Compound  Space group  Case  Functional  Average volume per atom [Å³/atom]  expt.
tetragonal Ba₂ZrTiN₄  P4mm  +2.4% biaxial strain in the (001) plane  HSE06  17.3  -
LaMnGe  P4/nmm  -  PBEsol  20.4  -
monoclinic Rb₂Li₂ThO₄  C2/m  -  SG4  16.0  -
tetragonal Ag₂ZnSiTe₄  I-42m  -  LDA  28.8  -
hexagonal ordered In₀.₂₅Al₀.₇₅Se  P6₃mc  -  rVV10  26.8  -
cubic HfSiO₄ (hafnium silicate)  F-43m  -  LDA  22.8  HfSiO4 (I41/amd): volume 10.73 Å³/atom (diffraction)
tetragonal Zn₂Y₆Ga₃Si  I4mm  -  SevenNet-l3i5 (machine-learned potential)  22.7  -
ZrPdGa  Cm  -  PBEsol  16.7  -
monoclinic KAuCl₂  C2/m  -  PET-OMAD-S (machine-learned potential)  37.3  -
Hf4Nb4ZnIn  Cmmm  -  HSE12+SOC  19.8  -
trigonal Be₃HgS₃Se  P3m1  -  SevenNet-0+D3(BJ) (machine-learned potential)  17.1  -
monoclinic HfZr₂Ti₃Al₆  C2/m  -  r²SCAN  17.6  -